1. fluorite-type LaH₂: TPSS cell volume per atom 14.9 Å^3/atom; vs measured: volume 15.17 Å³/atom (diffraction)
2. monoclinic As₄S₃Se₃ in Cm: PBE+D3(BJ) minimum distance from As to its nearest neighbors 2.300 angstrom, longest As–X distance (X = first-shell neighbor) 2.801 angstrom
3. monoclinic SnGeGaSb₃Te₈ in Pm, +1.2% uniaxial strain along [010]: PBE+D3(BJ) (remark: doubtful) strain energy per atom 0.488 meV atom⁻¹
4. rhombohedral RuCo₂Ni₂Si₁₀ in R3m, at 3 GPa: GGA-PBEsol DOS within ~0.4 eV of E_F 0.278 states/eV per atom
5. monoclinic MgZn₅S₃Se₃ in Pm: GGA-PBEsol harmonic mean of the directional hole effective masses 0.351 m₀
6. VO in I4/mmm: rSCAN (remark: doubtful: the cell isn't fully relaxed) net magnetic moment μ 0.00 μB/atom
7. monoclinic La₂ScLuO₆ in Pm: GGA-PBE theoretical minimum direct energy gap 3.764 eV
8. Ruddlesden-Popper Ba2PbO4 in I4/mmm, at 5 GPa: HSE06@PBE theoretical minimum direct energy gap 3.077 eV
9. InGaS₂, 2D slab, on the lattice of InGaSe2: GGA-PBEsol (remark: doubtful) ionization potential (IP) 6.21 eV
10. B4 MgO: TPSS effective mass of electrons 0.35 m₀
11. Bi₂InSbTe₆, 2D slab: r²SCAN theoretical band gap 0.78 eV
12. trigonal HfSnS₂Se₂ in P3m1, -3.6% biaxial strain in the (0001) plane, other dimensions held: PBE+D3(BJ) strain energy per atom 32.51 meV atom⁻¹, average in-plane normal stress (+ tensile, − compressive) -6.508 GPa
13. SiAl7 in P4/mmm: r²SCAN cell volume per atom 15.6 Å^3/atom
14. monoclinic CoNi₂Cu in C2/m, +2% biaxial strain in the (001) plane: GGA-PBEsol cell volume per atom 10.8 Å^3/atom
15. tetragonal YGaN₂ in P4/mmm: SevenNet-0 (machine-learned potential) cell volume per atom 12.7 Å^3/atom
16. trigonal InGaP₂ in P3m1: LDA theoretical band gap 0.63 eV; vs measured: Ga0.5In0.5P (alloy, F-43m): band gap 1.85 eV (direct)
17. trigonal V₆AsN₂ in P312: PET-OMAD-S (machine-learned potential) lowest zone-center optical phonon frequency (negative if imaginary) -70.09 1/cm
18. trigonal Cd₂Hg₂S₃Se in P3m1: LDA (remark: without LO-TO splitting) highest phonon wavenumber at q = 0 (without LO–TO splitting) 308 1/cm
19. TiCoNiAg in P4mm: r²SCAN DOS within ~0.2 eV of E_F 0.418 states/eV per atom, average Fermi velocity 3.615 10⁵ m/s, spin polarisation in the vicinity of the Fermi level 18.08 %, largest on-site spin moment 1.265 μ_B
20. Hf2Se3S, sheet: revTPSS ionization potential (IP) 5.64 eV
21. orthorhombic SrPbAsI in Pmm2: GLLB-SC theoretical band gap 1.00 eV
22. cubic K₃RbNa₄Se₄ in P-43m: GGA-PBE effective mass of electrons 0.28 m₀
23. Li2SrTa2O7 in I4/mmm: HSE03 theoretical minimum direct energy gap 3.888 eV; vs measured: Li2SrTa2O7 (Cmcm): optical gap 3.9 eV (roughly, at an unstated temperature, by diffuse reflectance, on a powder)
24. monoclinic Cd₃ZnS₂Se₂ in Pm: Stillinger-Weber (force field) cell volume per atom 24.9 Å^3/atom